Calculated properties

Compound; Space group; System; Theory; Mean atomic volume [Å³ per atom]; measured
ordered Zr0.5Ti0.5O2; P-4m2, no. 115; at 4 GPa; GGA-PBE; 11; -
ordered In0.5Ga0.5As; R-3m, no. 166; -; vdW-DF-cx; 21; -
ScLuO3; P3m1, no. 156; -; GGA-PBEsol; 12; -
osmium (Os); P63/mmc, no. 194; +1.5% biaxial strain in the (0001) plane; r²SCAN; 14; unstrained Os (P63/mmc): volume = 13.99 Å³/atom (diffraction)